alpha-cristobalite SiO₂ in #92 / PET-OMAD-S (machine-learned potential) / shear modulus (Hill average) 37.88 GPa / Young's modulus (Hill average) 55.64 GPa / elastic constant C11 50.62 GPa / elastic constant C12 1.75 GPa / elastic constant C13 -8.36 GPa / elastic constant C33 40.25 GPa; vs measured: shear modulus 39.1 GPa (Hill average of Brillouin-scattering elastic constants), Young's modulus 65 GPa (low cristobalite, 296 K), C11 59.4 GPa (Brillouin scattering), C12 3.8 GPa (single crystal, Brillouin scattering), C13 -4.4 GPa (Brillouin scattering), C33 42.4 GPa (Brillouin scattering)
tetragonal Ga₂InN₃ in #119 / optB88-vdW / volume 13.3 Å³ per atom